We ran PBEsol on FrInS2 [C2/c] and found that its static dielectric constant ε0 is 9.5.
We ran MACE-MPA-0 (machine-learned potential) on Al2CO [R-3m] (remark: without LO-TO splitting) and found that its maximum zone-center phonon frequency (no LO-TO splitting) is 673 1/cm.
We ran PBEsol on Ga4N3As [P3m1] (under biaxial strain of -1.5% in the (10-10) plane) and found that its ρ(300 K) is 42.9 micro-ohm cm.
When LaRu2Ga3 [P6/mmm] is calculated with LDA, the volume is 17.1 Å³ per atom.
When Rb4SeTe [R-3m] is calculated with r²SCAN (remark: without LO-TO splitting), the maximum zone-center phonon frequency (no LO-TO splitting) is 104 1/cm.
We ran optB86b-vdW on Ta3Li2 [I4/mmm] (fixed Ta3Cu2 cell) and found that its average DOS within approximately ±0.2 eV of the Fermi level is 0.624 states/eV per atom.
When LiNa2BN2 [I4/mmm] is calculated with r²SCAN, the ρ is 1.908 g cm⁻³, the average nearest-neighbour interatomic distance is 1.909 Å, the a is 3.837 Å, the length of lattice vector c is 10.85 Å and the mean Li-site bond distance (CN = 20) is 3.082 Å.
When O2 (α, C2/m) at ambient pressure is measured, the density is 1.53 g/cm³ (crystallographic). We ran rVV10 on α-O [C2/m] (at 1.5 GPa) and found that its a is 3.937 Å, its length of lattice vector c is 3.177 Å and its ρ is 1.843 g cm⁻³.
We ran r2SCAN+rVV10 on IrCoGeSi [Pmn21] and found that its heat of formation is -0.37 eV per atom.
We ran HSE06 on CsMg4P2As [P4/mmm] and found that its computed energy gap is 1.89 eV.
In the lab, YPd2Sn (Fm-3m) at ambient pressure shows a volume of 18.96 Å³/atom (diffraction). When YPd2Sn [Fm-3m] (at 10 GPa) is calculated with PBEsol, the volume is 17.5 Å³ per atom.
We ran rev-vdW-DF2 on LaRu2SiAs [I4mm] (at a pressure of 6 GPa) and found that its volume is 17.6 Å³ per atom.
Experimentally, unstrained WO2 (P21/c) has a volume of 11.09 Å³/atom (diffraction). We ran PBEsol on rutile WO2 (under biaxial strain of +0.5% in the (100) plane) and found that its volume is 11.0 Å³ per atom.
When MgIrSb [F-43m] is calculated with PBEsol, the incompressibility is 120 GPa.
When L12 Ni3Ge [Pm-3m] is calculated with rVV10 (remark: doubtful: the average over energy may be far from the value at the Fermi level itself, and can even change the other way), the average DOS within approximately ±0.2 eV of the Fermi level is 0.639 states/eV per atom.
We ran r²SCAN on BaMgOS [P63mc] (remark: without LO-TO splitting) and found that its maximum zone-center phonon frequency (no LO-TO splitting) is 648 1/cm.
We ran r²SCAN on rock-salt MgSe [Fm-3m] (remark: without LO-TO splitting) and found that its maximum zone-center phonon frequency (no LO-TO splitting) is 184 1/cm.
When In4GaN5 [Imm2] is calculated with vdW-DF3-opt2 (remark: doubtful: it includes the strain energy of another functional's geometry), the heat of formation is -0.12 eV per atom.
We ran PET-OMAD-S (machine-learned potential) on CaLaS2 [P4/mmm] (remark: without LO-TO splitting) and found that its maximum zone-center phonon frequency (no LO-TO splitting) is 258 1/cm.
When CdHgMn2Te4 [P3m1] is calculated with r²SCAN (remark: not the ground state), the net spin moment is 1.25 Bohr magnetons per atom.
We ran PBEsol on CaMg2S3 [C2/m] and found that its volume is 19.0 Å³ per atom.
We ran PBEsol on Na2Ga2TeSe3 [C2] and found that its directionally averaged hole effective mass (harmonic mean) is 0.427 mₑ, its Voigt–Reuss–Hill shear modulus is 6.59 GPa, its Hill Young's modulus EH is 18.28 GPa, its Hill-averaged Poisson ratio is 0.386 and its longitudinal wave velocity of the polycrystalline aggregate is 2.935 km/s.
We ran PBEsol on Na4BeAs2 [R-3m] (remark: doubtful) and found that its relative permittivity εr (electronic contribution, averaged over directions) is 5.845 and its long-wavelength refractive index n∞ averaged over polarisation directions is 2.418.
When Mn2CoAl [F-43m] (+3% biaxial strain in the (110) plane) is calculated with PET-OMat-S+D3(BJ) (machine-learned potential), the strain energy Es is 24.31 meV/atom and the mean biaxial stress (tension positive) is 10.14 GPa.
In experiments on WP (Pnma), the volume is 14.39 Å³/atom (diffraction). When WP [P63/mmc] (wurtzite-type initial configuration) is calculated with r²SCAN, the volume is 17.6 Å³ per atom.
When Sr2InBiO6 [C2/m] is calculated with MACE-MPA-0 (machine-learned potential), the Voigt–Reuss–Hill shear modulus is 49.67 GPa, the Hill Young's modulus EH is 130.4 GPa, the Hill-averaged Poisson ratio is 0.313, the longitudinal wave velocity of the polycrystalline aggregate is 5.234 km/s, the speed of sound (shear waves, polycrystal) is 2.731 km/s and the θD from elastic constants is 370.2 K.
When CrCo3 [Pm-3m] is calculated with OFR2, the volume is 10.1 Å³ per atom.
When RuPdO2 [R-3m] is calculated with r²SCAN, the heat of formation is -0.69 eV per atom.
We ran r2SCAN+rVV10 on BeAl2Te4 [I-4] and found that its heat of formation is -0.51 eV per atom.
When HgZnSe2 [Cm] (at a pressure of 2 GPa) is calculated with r²SCAN, the minimum optical phonon frequency ω_min at the Γ point (imaginary modes negative) is 15.05 1/cm.
We ran HSE06 on Mg2Cd4S3Se3 [P3m1] (+2% biaxial strain in the (0001) plane) and found that its computed energy gap is 2.08 eV.
In the lab, La2CuO4 (Cmce) shows a volume of 13.63 Å³/atom (diffraction). We ran PBEsol on La2CuO4 [Cmce] and found that its volume is 13.3 Å³ per atom.